Simulation summary

A (11$\bar{2}$0)-oriented surface of KYS$_2$ (R$\bar{3}$m, rhombohedral) (8.1-Å-thick slab) was studied in r²SCAN+D3(BJ), where its ionization potential (IP) equals 4.90 eV.
Within DFT (PBE), neutral vanadium on the Li site in Li$_2$VAlO$_4$ (Pmmn, orthorhombic) (32-atom supercell) is found to have a total magnetization of the cell of 10 Bohr magnetons and a maximum atom-resolved spin moment of 2.475 Bohr magnetons.
Within DFT (PBE), NaFeAs (sodium iron arsenide) (P4/nmm, tetragonal) (remark: doubtful) is found to have an a-axis lattice constant of 3.928 angstrom, a c lattice constant of 6.914 angstrom, a D$_{calc}$ of 4.786 g cm⁻³, a nearest-neighbor distance averaged over all atoms of 2.564 angstrom and a minimum distance between any two atoms of 2.351 angstrom. As measured, it has a = 3.949, c = 7.04 Å (tetragonal, powder, diffraction).
BaSrTiSnO6 (Pmmm) was studied in DFT (r2SCAN) (remark: doubtful: it includes the strain energy of another functional's geometry), where its formation energy equals -2.97 eV atom⁻¹.
Ge$_3$Si (R3m, rhombohedral) was studied in MS2 (remark: doubtful: it includes the strain energy of another functional's geometry), where its formation energy equals 0.03 eV atom⁻¹.
Within DFT (PBEsol), a (0001)-oriented surface of α2-trititanium aluminide (6.9-Å-thick slab) is found to have a nearest-neighbor distance averaged over all atoms of 2.775 angstrom, a geometric slab thickness excluding atomic radii of 4.674 angstrom and a minimum distance between any two atoms of 2.742 angstrom.
A two-dimensional (2D) nanosheet of Cd$_2$SbPO$_6$ was studied in DFT (LDA) (remark: doubtful), where its electron affinity (EA) equals 6.14 eV.
A neutral Al vacancy in α-LiAlO2 (R-3m) (28-atom cell) was studied in PBE+D3, where its total magnetization of the cell equals 3 Bohr magnetons and its maximum atom-resolved spin moment equals 0.242 Bohr magnetons.
Within PBE+D3, a two-dimensional (2D) nanosheet of GeSSe (P3m1, trigonal) (2-layer slab) (remark: doubtful) is found to have a work function φ of 5.52 eV.
Within DFT (r2SCAN), the point defect Ta$_{W}$ (site 3 of 4) in W$_7$Mo (C2/m, monoclinic) (1 of 21 replaced) is found to have an energy of substitution of -0.54 eV.
Within DFT (LDA), Ti4TaNbMoAl9 (Pmmm) is found to have a D$_{calc}$ of 5.441 g cm⁻³, a nearest-neighbor distance averaged over all atoms of 2.756 angstrom, an a-axis lattice constant of 5.533 angstrom, a b of 5.535 angstrom, a c lattice constant of 8.013 angstrom and an average distance d$_{avg}$ from Nb to the 12 nearest atoms of 2.802 angstrom.
A (10$\bar{1}$0)-oriented surface of NiAs-type SnCu (P6$_3$/mmc, hexagonal) (3.6-Å-thick slab) was studied in DFT (r2SCAN), where its surface formation energy equals 0.71 J/m2.
Within r²SCAN+rVV10, a (0001)-oriented surface of ilmenite-type magnesium titanate (18.5-Å-thick slab) is found to have a surface formation energy of 1.40 J/m2.
Within DFT (r2SCAN), a (11$\bar{2}$0)-oriented surface of CdHgTe$_2$ (P3m1, trigonal) (4.6-Å-thick slab) is found to have an ionization potential (IP) of 5.59 eV.
Within MACE-MPA-0 (machine-learned potential), a neutral Al-on-P antisite (site 1 of 8) in Ga7AlP8 (P3m1) (48-atom cell, from the pure elements) is found to have an E$_{form}$ of 1.96 eV.
Within PBE+D3(BJ), a two-dimensional (2D) nanosheet of In$_2$TeSe (Cm, monoclinic) (2-layer slab) is found to have an energy of cleavage of 0.31 J/m2.